With DFT-PBEsol, we obtain for the (110) surface of AlScGaN3 (I4mm) (6.5 Å film) a nearest-neighbor distance averaged over all atoms of 2.030 Å, a slab thickness between the outermost nuclei of 4.434 Å and a min. internuclear distance of 1.961 Å.
Calculations on I substituting for S in CdZnSSe (P3m1) (under -1% of biaxial strain in the (0001) plane (on the ordered crystal's own axes), 1 in 9) with MACE-MPA-0 (machine-learned potential) yield a ΔE$_{sub}$ of 0.9 eV.
With rev-vdW-DF2, we obtain for neutral tellurium on the tin site in trigonal S$_2$SeSnTeW (#156) (simulation box of 24 atoms) a density of states N(E) averaged over approximately E$_F$ ± 0.4 eV of 0.195 states/eV per atom.
With HSE06@PBE, we obtain for an atomically thin sheet of trigonal In$_2$SSe (#164) (2-layer slab) a calculated minimum direct band gap of 1.901 eV.
With MACE-MPA-0 (machine-learned potential), we obtain for orthorhombic GeHf$_3$O$_{16}$Si$_2$Sn$_2$ (#25) a polycrystalline shear modulus in the Voigt-Reuss-Hill approximation of 102.1 GPa, a VRH-averaged elastic modulus E of 262.8 GPa, a maximum phonon frequency at Γ (simulation cell) of 850.4 cm⁻¹ and a mixing enthalpy with respect to Imm2 SnGe$_2$SiO$_8$ and Imm2 SnHf$_2$SiO$_8$ of 13.98 meV/atom.
Calculations on the (010) surface of PtPdSe4 (P21/c) (11.8 Å film) with DFT-PBEsol (remark: doubtful: the gap is so narrow that the bands may be crossed or inverted) yield a calculated minimum direct band gap of 0.365 eV.
Calculations on the (10-10) surface of TiMoN2 (P-3m1) (9.8 Å film) with DFT (LDA) yield an electron work function of 4.6 eV.
With DFT-PBE, we obtain for the (11-20) surface of Ga2AlB2P5 (R3m) (7.2 Å film) a conduction band minimum below the vacuum level of 4.4 eV.
With PBE+D3(BJ), we obtain for a sheet of SrSbSe2F (P4/nmm) (1 layer) an IP of 4.8 eV.
With DFT-PBEsol, we obtain for Mg substituting for Y in NaYS2 (R-3m) (1 in 7) (remark: doubtful: it includes the strain energy of another functional's geometry) a ΔE$_{sub}$ of 3.9 eV.
Calculations on rock-salt rubidium hydride (#225) with PET-OMat-S (machine-learned potential) yield a mean atomic volume of 28 Å^3/atom. When RbH (Fm-3m) is measured, the volume is 27.35 Å³/atom (298 K, diffraction).
Calculations on an oxygen atom occupying a nitrogen lattice site in rhombohedral CNZr$_3$ (#161) (on 1 of 6 sublattice sites) with DFT-PBEsol yield a density of states N(E) averaged over approximately E$_F$ ± 0.4 eV of 0.586 states/eV per atom.
With DFT-PBE, we obtain for the (010) facet of monoclinic zirconium titanium silicide (ZrTiSi$_2$) (#11) (7.4 Å thick) a γ$_{surf}$ of 1.8 J/m².
With HSE06@PBE, we obtain for tetragonal Mg$_2$SSe (#123) a calculated band-gap energy of 3.1 eV.
With rSCAN, we obtain for Ni4GeSi3 (Pmm2) a density of states N(E) averaged over approximately E$_F$ ± 0.4 eV of 0.280 states/eV per atom.
Calculations on tetragonal strontium zirconate with PBE0@PBE yield a calculated band-gap energy of 6.3 eV.
Calculations on orthorhombic C$_7$Nb$_4$PTa$_4$ (#44) with DFT-PBE yield a density of states N(E) averaged over approximately E$_F$ ± 0.4 eV of 0.686 states/eV per atom and a mixing enthalpy with respect to Pmm2 TaNbP$_2$ and Pmm2 TaNbC$_2$ of 71.93 meV/atom.
Calculations on monoclinic indium aluminum gallium oxide (In$_2$AlGaO$_6$) (#8) with DFT-PBE yield a mass per unit volume of 5.601 g/cc, a nearest-neighbor distance averaged over all atoms of 1.889 Å, an a-axis length of 13.12 Å, a length of lattice vector b of 3.229 Å, a lattice parameter c of 6.030 Å and a β (conventional cell) of 101.4 °.
With PBE+D3(BJ), we obtain for a sheet of TiSSe (R3m) (3 layers) (remark: doubtful) a conduction band minimum below the vacuum level of 5.8 eV.
With DFT-PBE, we obtain for the (001) facet of monoclinic GeO$_4$Sn (#13) (5.1 Å thick) a conduction band minimum below the vacuum level of 5.8 eV.
With DFT-PBE, we obtain for the (110) facet of half-Heusler MnPtSb (6.6 Å thick) an electron work function of 4.5 eV.
Calculations on the (110) facet of zinc-blende aluminum phosphide (13.6 Å thick) with DFT-r2SCAN (remark: doubtful: it includes the strain energy of another functional's geometry) yield a γ$_{surf}$ of 1.1 J/m².
Calculations on the (0001) facet of C40 tantalum disilicide (4.4 Å thick) with DFT-PBE yield a γ$_{surf}$ of 2.2 J/m².
Calculations on orthorhombic Co-Pt-Cu compound Co$_2$PtCu (#47) with DFT-PBEsol yield an a-axis length of 2.596 Å, a length of lattice vector b of 3.645 Å, a lattice parameter c of 5.054 Å, a mass per unit volume of 13.07 g/cc, a nearest-neighbor distance averaged over all atoms of 2.449 Å and a min. internuclear distance of 2.370 Å.